[rigid-ion Morse (force field)] BaCaTi2O6 (Pm) (remark: doubtful): atomic volume = 12 Å^3/atom
[GFN1-xTB (tight binding)] Si3Sn (R3m), uniaxially strained by +1.5% along [0001] (remark: without LO-TO splitting): highest optical phonon frequency at Γ = 444 cm-1
[r2SCAN] CrN6Nb4Ta (P3m1), +1.6% strain along [11-20], no Poisson relaxation: theoretical bandgap = 0.0 eV
[GW (G₀W₀@PBE)] copper indium disulfide (P63/mmc): theoretical bandgap = 1.5 eV [measured: CuInS2 (I-42d): band gap = 1.5 eV (optical absorption and thermoreflectance)]
[optB88-vdW] NbO8Ru2Ti (Cmmm) (remark: doubtful: it includes the strain energy of another functional's geometry): heat of formation = -2.3 eV/atom
[r2SCAN] Ag3Sb (Pmm2), (100) plane strained biaxially by +2%: near-Fermi-level density of states (DOS, window half-width ≈ 0.2 eV) = 0.319 states/eV per atom, mean in-plane normal stress in the tension-positive convention = 1.922 GPa
[r2SCAN+SOC] Al4CuTi (Cmme): theoretical bandgap = 0.0 eV
[vdW-DF-cx] Al10NbW (P312): heat of formation = -0.2 eV/atom
[PBEsol] niobium(IV) oxide (I41/amd), uniaxially strained by +1% along [110]: atomic volume = 12 Å^3/atom [measured: unstrained NbO2 (I41/a): volume = 11.69 Å³/atom (diffraction)]
[PBE+D3(BJ)] MoSeTe3W (Pm), (001) plane strained biaxially by -1%: atomic volume = 23 Å^3/atom
[GFN1-xTB (tight binding)] Ge3Si2 (R3m), (100) plane strained biaxially by -1.5% (remark: doubtful: the gap is so narrow that the bands may be crossed or inverted): theoretical bandgap = 0.1 eV [measured: Si0.4Ge0.6 (alloy, amorphous): optical gap = 1.41 eV (film, hydrogenated alloy)]
[PBE] Al8Mn4Ti (I4/mmm): heat of formation = -0.3 eV/atom
[PET-OMat-S (machine-learned potential)] BiFe2O6Sc (R3): elastic constant C44 = 45.35 GPa, Hill-averaged Poisson ratio = 0.315, longitudinal wave speed cL in a polycrystal = 5.825 km/s, S-wave velocity of the polycrystalline material = 3.029 km/s, elastic-constant Debye temperature TD = 439.6 K
[LDA] Mo2SSe3, 2D form, both in-plane lattice constants changed by +1.6% (remark: doubtful): mh* (harmonic average over directions) = 4.481 m_e
[AM05] CoMnNi2 (F-43m): net magnetization = 1.5 μB per atom
[TPSS] N3TaW2 (R32), (0001) plane strained biaxially by +1%: near-Fermi-level density of states (DOS, window half-width ≈ 0.2 eV) = 0.474 states/eV per atom
[PBE] Ga2InS6Sc (R3) (remark: doubtful: it includes the strain energy of another functional's geometry): heat of formation = -0.8 eV/atom
[PBE] GeSiSn2 (Pmm2), +1% biaxial strain parallel to (001), zero out-of-plane strain: near-Fermi-level density of states (DOS, window half-width ≈ 0.2 eV) = 0.054 states/eV per atom
[HSE06] Cs3BrI2 (P4/mmm), +0.5% biaxial strain in the (001) plane: theoretical bandgap = 5.0 eV
[PBEsol] AlAsGaSb (P3m1): elastic constant C33 = 127.8 GPa, elastic constant C44 = 27.05 GPa
[PBEsol] MoCo9 (P-6m2): atomic volume = 11 Å^3/atom
[PET-OMat-S (machine-learned potential)] Mg3MnTe4 (P-4m2): heat of formation = -0.7 eV/atom
[PBE0] InGa3N4 (P3m1): theoretical minimum vertical band gap = 2.519 eV [measured: InGa3N4 (alloy, P63mc): band gap = 2.55 eV (film, 105 nm, 295 K, optical transmission)]
[r2SCAN+D3(BJ)] WHfS4 (P-3m1): theoretical bandgap = 0.0 eV